Computed values

AgPdSn2 [#164], lattice parameters set to AgCuSn2 values; DFT-PBE; electronic density of states near the Fermi level (within about 0.2 eV) 0.413 states/eV per atom; avg. Fermi velocity vF 8.981 10⁵ m/s
HfC2 [#191], lattice parameters set to HfB2 values; DFT-PBE; electronic density of states near the Fermi level (within about 0.2 eV) 0.306 states/eV per atom; avg. Fermi velocity vF 7.971 10⁵ m/s
B2 YRh [#221]; DFT-PBEsol; electronic density of states near the Fermi level (within about 0.2 eV) 0.523 states/eV per atom; avg. Fermi velocity vF 4.911 10⁵ m/s; product of resistivity and electron mean free path, averaged over directions 14.83 10⁻¹⁶ Ω m²
rock-salt YS [Fm-3m]; DFT-PBEsol; electronic density of states near the Fermi level (within about 0.2 eV) 0.443 states/eV per atom; avg. Fermi velocity vF 8.944 10⁵ m/s; G_VRH 47.40 GPa; Young's modulus (Voigt–Reuss–Hill average) 123.5 GPa; C11 256.3 GPa; C12 27.75 GPa; vs experimental value: shear modulus 48.88 GPa (single crystal, isotropic average of ultrasonic single-crystal elastic constants), Young's modulus 125.5 GPa (single crystal, isotropic average of ultrasonic single-crystal elastic constants), C11 250 GPa, C12 20 GPa
WSi [#221]; DFT-PBEsol; electronic density of states near the Fermi level (within about 0.2 eV) 1.074 states/eV per atom; polarization-averaged intraband plasma energy 8.106 eV; product of resistivity and electron mean free path, averaged over directions 4.447 10⁻¹⁶ Ω m²
WVC2 [#115]; DFT-PBE; electronic density of states near the Fermi level (within about 0.2 eV) 0.643 states/eV per atom; avg. Fermi velocity vF 3.547 10⁵ m/s
LaRh2Si2 [#139]; DFT-PBE; electronic density of states near the Fermi level (within about 0.2 eV) 0.540 states/eV per atom
ZrMoGe2 [#166], lattice parameters set to ZrTaGe2 values; DFT-PBE; electronic density of states near the Fermi level (within about 0.2 eV) 0.740 states/eV per atom; avg. Fermi velocity vF 2.833 10⁵ m/s
alpha-Sn [#227], -2.4% strain along [110], no Poisson relaxation; WC; electronic density of states near the Fermi level (within about 0.2 eV) 0.073 states/eV per atom
body-centered cubic V; DFT (LDA); electronic density of states near the Fermi level (within about 0.2 eV) 1.664 states/eV per atom; avg. Fermi velocity vF 4.243 10⁵ m/s
ZrN [#194]; DFT-PBEsol; electronic density of states near the Fermi level (within about 0.2 eV) 0.263 states/eV per atom; polarization-averaged intraband plasma energy 5.212 eV; ħω_p,ab 3.609 eV; ħω_p,c 7.446 eV; product of resistivity and electron mean free path, averaged over directions 12.52 10⁻¹⁶ Ω m²; ρ0λ within the basal plane 27.65 10⁻¹⁶ Ω m²; vs experimental value: ZrN (Fm-3m): plasma energy 7.66 eV (film, 295 K, Drude-Lorentz fit to published optical spectra), plasma energy 7.35 eV (film, 295 K, Drude-Lorentz fit to published optical spectra)
PdTe2 [P-3m1], -0.8% biaxial strain in the (0001) plane; DFT-PBE; electronic density of states near the Fermi level (within about 0.2 eV) 0.462 states/eV per atom; avg. Fermi velocity vF 7.162 10⁵ m/s
OsO2 [P42/mnm]; DFT (LDA); electronic density of states near the Fermi level (within about 0.2 eV) 0.531 states/eV per atom
TiAl3 [#65], lattice parameters set to CuAl3 values; DFT-PBE; electronic density of states near the Fermi level (within about 0.2 eV) 0.533 states/eV per atom; avg. Fermi velocity vF 4.741 10⁵ m/s
alpha-Zr, -1.2% strain applied along the [11-20] axis; DFT-r2SCAN; electronic density of states near the Fermi level (within about 0.2 eV) 0.854 states/eV per atom; polarization-averaged intraband plasma energy 4.032 eV; product of resistivity and electron mean free path, averaged over directions 14.49 10⁻¹⁶ Ω m²; E(ε) − E(0) 0.990 meV per atom; uniaxial normal stress (compression negative) -1.384 GPa
IrCuIn2 [#123]; DFT-PBE; electronic density of states near the Fermi level (within about 0.2 eV) 0.535 states/eV per atom; avg. Fermi velocity vF 4.341 10⁵ m/s
Fe2ZrSi2 [#139]; DFT (LDA); electronic density of states near the Fermi level (within about 0.2 eV) 0.761 states/eV per atom
MoC2 [P6/mmm], on the lattice of MoB2; DFT-PBE; electronic density of states near the Fermi level (within about 0.2 eV) 0.720 states/eV per atom; avg. Fermi velocity vF 5.872 10⁵ m/s
NaTiSe2 [R-3m]; DFT-PBE; electronic density of states near the Fermi level (within about 0.2 eV) 0.421 states/eV per atom; avg. Fermi velocity vF 1.776 10⁵ m/s; spin polarization near EF 87.52 %; maximum atom-resolved spin moment 1.132 μB
RhPtTi2 [#123], lattice parameters set to RhPtAl2 values; DFT-r2SCAN; electronic density of states near the Fermi level (within about 0.2 eV) 1.237 states/eV per atom; avg. Fermi velocity vF 3.582 10⁵ m/s
B2 ZrZn; DFT-PBEsol; electronic density of states near the Fermi level (within about 0.2 eV) 0.279 states/eV per atom; G_VRH 49.92 GPa; Young's modulus (Voigt–Reuss–Hill average) 131.3 GPa; C11 153.2 GPa; C12 101.3 GPa; C44 77.22 GPa
HfTaN2 [P-6m2], on the lattice of HfMoN2; DFT-PBEsol; electronic density of states near the Fermi level (within about 0.2 eV) 0.291 states/eV per atom; avg. Fermi velocity vF 5.223 10⁵ m/s; polarization-averaged intraband plasma energy 4.569 eV; ħω_p,ab 3.814 eV; ħω_p,c 5.789 eV; product of resistivity and electron mean free path, averaged over directions 13.23 10⁻¹⁶ Ω m²
Zr2CB [P-3m1]; DFT-r2SCAN; electronic density of states near the Fermi level (within about 0.2 eV) 0.398 states/eV per atom; avg. Fermi velocity vF 5.310 10⁵ m/s; G_VRH 109.3 GPa; Young's modulus (Voigt–Reuss–Hill average) 275.8 GPa; C11 310.3 GPa; C12 119.7 GPa
Au2CuAl [#119]; DFT-PBEsol; electronic density of states near the Fermi level (within about 0.2 eV) 0.244 states/eV per atom; G_VRH 30.48 GPa; Young's modulus (Voigt–Reuss–Hill average) 86.00 GPa; C11 184.3 GPa; C12 175.3 GPa; C13 126.5 GPa
hcp Re [#194]; DFT-PBE (remark: doubtful); electronic density of states near the Fermi level (within about 0.2 eV) 0.860 states/eV per atom
TaW2Nb [#216], lattice parameters set to TaW2Mo values; PBE+SOC; electronic density of states near the Fermi level (within about 0.2 eV) 0.642 states/eV per atom; avg. Fermi velocity vF 7.054 10⁵ m/s
Au [Fm-3m], at 4.5 GPa; DFT-PBEsol; electronic density of states near the Fermi level (within about 0.2 eV) 0.279 states/eV per atom; avg. Fermi velocity vF 13.50 10⁵ m/s; G_VRH 29.08 GPa; Young's modulus (Voigt–Reuss–Hill average) 83.26 GPa; C11 222.8 GPa; C12 191.8 GPa; vs experimental value: Au (Fm-3m) at ambient pressure: shear modulus 28.5 GPa (polycrystal, hard-drawn), Young's modulus 80 GPa; Au (fcc, Fm-3m) at ambient pressure: C11 190 GPa (298 K), C12 163.1 GPa (298 K)
IrPtAg2 [#123]; revTPSS; electronic density of states near the Fermi level (within about 0.2 eV) 1.013 states/eV per atom; avg. Fermi velocity vF 3.989 10⁵ m/s; spin polarization near EF -14.22 %; maximum atom-resolved spin moment 0.617 μB; polarization-averaged intraband plasma energy 6.574 eV; ħω_p,ab 7.432 eV
TaMo [#221]; DFT-PBE; electronic density of states near the Fermi level (within about 0.2 eV) 0.632 states/eV per atom; avg. Fermi velocity vF 7.493 10⁵ m/s; G_VRH 78.98 GPa; Young's modulus (Voigt–Reuss–Hill average) 212.6 GPa; C11 380.1 GPa; C12 155.4 GPa
RuNbN2 [P-3m1]; DFT-PBEsol; electronic density of states near the Fermi level (within about 0.2 eV) 0.595 states/eV per atom
AgIn [#164]; DFT-PBEsol; electronic density of states near the Fermi level (within about 0.2 eV) 0.339 states/eV per atom; avg. Fermi velocity vF 10.19 10⁵ m/s; polarization-averaged intraband plasma energy 8.599 eV; ħω_p,ab 8.939 eV; ħω_p,c 7.877 eV; product of resistivity and electron mean free path, averaged over directions 8.909 10⁻¹⁶ Ω m²
AlIrAgCu [#156], lattice parameters set to RuIrAgCu values; DFT-r2SCAN; electronic density of states near the Fermi level (within about 0.2 eV) 0.390 states/eV per atom; avg. Fermi velocity vF 6.663 10⁵ m/s; polarization-averaged intraband plasma energy 6.383 eV; ħω_p,ab 6.506 eV; ħω_p,c 6.130 eV; product of resistivity and electron mean free path, averaged over directions 9.688 10⁻¹⁶ Ω m²